Calculated properties

crystal; symmetry; case; method; remark; result; lab value
marcasite-type iron diselenide; -; -; revTPSS; -; "lattice constant a 4.758 Å; lattice constant b 5.723 Å; lattice constant c 3.556 Å"; a = 4.801, b = 5.787, c = 3.586 Å (single crystal, on the paper's own axes)
alpha-dicobalt silicide; -; -; BEEF-vdW; -; volume 11 Å³/atom; volume = 10.89 Å³/atom (diffraction)
antifluorite magnesium germanide; Fm-3m; -; r²SCANh; -; bulk modulus 57 GPa; bulk modulus = 54.6 GPa (single crystal, from measured single-crystal elastic constants)
wurtzite ZnO; P63mc; -; r²SCAN; -; formation energy -1.6 eV/atom; formation enthalpy = -348.28 kJ/mol, or -1.8048 eV/atom (zincite, 298 K)
thallium arsenic selenide (Tl3AsSe3); R3m; -; HSEsol; -; calculated least direct gap 0.90 eV; band gap = 1.3 eV
CsCl-type TmCd; Pm-3m; -; r²SCAN+D4; -; "longitudinal speed of sound 3.43 km/s; transverse speed of sound 1.87 km/s; Debye temperature 209 K"; -
Ba3Gd2P4S16; Pbcn; -; LDA; -; calculated band gap 1.5 eV; -
SnGeS3; P21/c; -; HSE06+D3; -; calculated least direct gap 2.34 eV; band gap = 2.23 eV
MAX-phase Ti2GaN; -; -; vdW-DF3-opt2; -; "lattice constant a 2.996 Å; lattice constant c 13.225 Å"; a = 3 Å (hexagonal)
B2 RhAl; Pm-3m; -; r²SCAN-L; -; volume 13 Å³/atom; -
Mn3Al2Si3O12; Ia-3d; -; r²SCAN0; -; "elastic constant C33 329 GPa; elastic constant C44 100 GPa; elastic constant C66 100 GPa"; C44 = 95.2 GPa (spessartite, garnet, single crystal, 298 K, 95 mol% spessartite)
SmNbO4; C2/c; -; B3LYP; -; static dielectric constant 16; static permittivity = 18.8 (ceramic, microwave frequency (GHz))
strontium indate (SrIn2O4); Pnma; -; HSE06; -; "lattice constant a 9.847 Å; lattice constant b 3.268 Å; lattice constant c 11.514 Å"; a = 9.809, b = 3.265, c = 11.449 Å (diffraction, on the paper's own axes)
rock salt europium selenide; -; -; optB86b-vdW; -; bulk modulus 49 GPa; bulk modulus = 52 GPa (298 K)
γ-CuBr; F-43m; -; BLYP; -; static dielectric constant 12; static permittivity = 8 (zincblende, at 3 MHz)
ytterbium(II) chloride (YbCl2); Pbca; -; MS2; -; formation energy -2.3 eV/atom; formation enthalpy = -191.1 kcal/mol, or -2.762 eV/atom (298 K)
K3CdB5O10; P21/c; -; r²SCAN; -; volume 13 Å³/atom; volume = 13.75 Å³/atom (296 K, diffraction)
K3B6O10Cl; R3m; -; PBE; -; volume 14 Å³/atom; volume = 12.99 Å³/atom (296 K, diffraction)
luberoite (Pt5Se4); -; -; AM05; -; "lattice constant a 6.548 Å; lattice constant b 4.637 Å; lattice constant c 11.080 Å; cell angle β 101.30 degrees"; a = 6.577, b = 4.61, c = 11.122 Å (X-ray diffraction, on the paper's own axes)
Cu2CoSnS4; I-42m; -; r²SCAN+D3; -; volume 19 Å³/atom; volume = 19.63 Å³/atom (diffraction)
NaAsS2; P21/c; -; r²SCAN+D3; -; formation energy -0.7 eV/atom; -
ZB indium phosphide; -; on the r2SCAN+rVV10 structure; evGW0; -; calculated least direct gap 1.51 eV; band gap = 1.42 eV (zincblende)
diopside (CaMgSi2O6); C2/c; -; AM05; -; bulk modulus 99 GPa; bulk modulus = 114 GPa (298 K, adiabatic)
AgPd(IO3)3; P-1; -; HSE06; it relaxed far from the starting structure; calculated least direct gap 3.50 eV; -